* TmPO4 (space group I41/amd): GGA-PBEsol cell parameter a 6.800 angstrom, length of lattice vector c 5.932 angstrom [experimental value: a = 6.848, c = 5.994 Å (zircon)]
* rutile O₂Os: GGA-PBEsol cell parameter a 4.458 angstrom, length of lattice vector c 3.184 angstrom [experimental value: a = 4.499, c = 3.186 Å (powder XRD)]
* CaZn2N2 (space group P-3m1): MS2 cell parameter a 3.436 angstrom, length of lattice vector c 5.958 angstrom [experimental value: a = 3.464, c = 6.01 Å (powder X-ray diffraction)]
* zinc-blende CdTe (space group F-43m): HSE cell parameter a 6.573 angstrom [experimental value: a = 6.482 Å (zinc blende)]
* C₆CrO₆ (space group Pnma): GGA-PBE cell parameter a 12.670 angstrom, unit cell dimension b 11.768 angstrom, length of lattice vector c 6.829 angstrom [experimental value: a = 11.769, b = 11.092, c = 6.332 Å (diffraction, on the paper's own axes)]
* beta-pyrochlore CsO₆Os₂: AM05 cell parameter a 10.154 angstrom [experimental value: a = 10.149 Å (β-pyrochlore)]
* tetragonal Si₂W (space group I4/mmm): r²SCAN cell parameter a 3.213 angstrom, length of lattice vector c 7.807 angstrom [experimental value: a = 3.211, c = 7.829 Å (C11, tetragonal)]
* filled skutterudite CaFe₄Sb₁₂: DFT-LDA cell parameter a 8.988 angstrom [experimental value: a = 9.162 Å (filled skutterudite)]
* La₃Ni (space group Pnma): PBE+D3 cell parameter a 7.035 angstrom, unit cell dimension b 10.028 angstrom, length of lattice vector c 6.469 angstrom
* rocksalt SeYb: revPBE cell parameter a 5.929 angstrom [experimental value: a = 5.66 Å (diffraction)]
* ClO₈Pb₂Se₂V (space group P2₁): B3LYP cell parameter a 8.687 angstrom, unit cell dimension b 5.378 angstrom, length of lattice vector c 11.223 angstrom, lattice parameter β 113.30 ° [experimental value: a = 8.333, b = 5.317, c = 10.71 Å (single crystal, 293 K, single-crystal X-ray diffraction, on the paper's own axes)]
* LaV2Al20 (space group Fd-3m): rev-vdW-DF2 cell parameter a 14.568 angstrom [experimental value: a = 14.623 Å (293 K, diffraction)]
* RbAuCl4 (space group C2/c): AM05 cell parameter a 12.639 angstrom, unit cell dimension b 6.082 angstrom, length of lattice vector c 10.365 angstrom, lattice parameter β 101.80 ° [experimental value: b = 5.902 Å (crystal structure determination, on the paper's own axes)]
* Th3P4-type Nd₃Te₄: AM05 cell parameter a 9.393 angstrom [experimental value: a = 9.43 Å (Th3P4 type)]
* Magnéli phase O₉V₅: DFT-LDA cell parameter a 5.306 angstrom, unit cell dimension b 6.978 angstrom, length of lattice vector c 8.151 angstrom, unit-cell parameter α 67.82 °, lattice parameter β 75.75 °, lattice angle γ 69.14 ° [experimental value: a = 5.467, b = 7.007 Å (X-ray diffraction, on the paper's own axes)]
* zincblende MgS: HSE cell parameter a 5.665 angstrom [experimental value: a = 5.62 Å (zincblende)]